Calculated properties

1. Sc2OsRh in Fm-3m: G0W0@r2SCAN excited-electron lifetime at 2 eV from one-shot GW 11.9 fs, electron IMFP at 2 eV (G0W0) 5.5 nm, electron IMFP at 5 eV (G0W0) 1.0 nm, hot-hole lifetime at 2 eV (G0W0) 6.3 fs, inelastic scattering length of holes at 2 eV in the G0W0 approximation 1.8 nm
2. epsilon-iron monosilicide in P213: PBEsol mass per unit volume 6.53 g/cm3, ΔE vs. competing phases -91 meV/atom [experiment: density = 6.1 g/cm³]
3. Sr2MnSbO6 in I4/m: r2SCAN enthalpy of formation -2.48 eV atom⁻¹
4. magnesia (MgO) in Fm-3m: r2SCAN enthalpy of formation -3.00 eV atom⁻¹ [experiment: formation enthalpy = -601.6 kJ/mol (298 K, microcrystal)]
5. CuAu-ordered InGaSb2 in P-4m2, (112) surface: r2SCAN specific surface energy 0.48 J m⁻²
6. In2GaAs3 in I-4m2: r2SCAN+rVV10 incompressibility 64 GPa
7. NbCrSi in P-62m: r2SCAN average volume per atom 14.7 Å3/atom
8. Rb2HgAsBr6 in Fm-3m: r2SCAN+rVV10 plasma energy along the a direction 2.81 eV, plasma frequency along the b axis 2.81 eV, ω_p,c 2.81 eV, max. eigenvalue of the ω_p tensor 2.81 eV
9. Sc5SbTe4 in R-3m, (10-11)-oriented surface: r2SCAN+rVV10 specific surface energy 0.94 J m⁻²
10. iron(II) orthogermanate (Fe2GeO4) in Fd-3m: r2SCANh average volume per atom 10.5 Å3/atom [experiment: volume = 10.63 Å³/atom (diffraction)]
11. BaGaAlO4 in C2: r2SCAN mass per unit volume 4.60 g/cm3, ΔE vs. competing phases 14 meV/atom, cohesive energy (E_coh) 5.71 eV atom⁻¹
12. Sc3Ni4As4 in Immm: PBEsol with the coupling to phonons electronic specific heat coefficient γ 10.56 mJ/(mol K²)
13. hafnium lead carbide MAX phase: r2SCAN average volume per atom 17.9 Å3/atom
14. RbCuHfSe3 in Cmcm, temperature: 600, bands: hse06, carriers: electrons, doping: 19: strained cells' levels (r2SCAN, without spin-orbit coupling) deformation potential constant E_1 for electrons 1.1 eV
15. orthorhombic LaYO3 in Pnma: r2SCAN average volume per atom 15.3 Å3/atom
16. KC2O2N5 in P21/c, (10-1) surface: r2SCAN specific surface energy 0.13 J m⁻²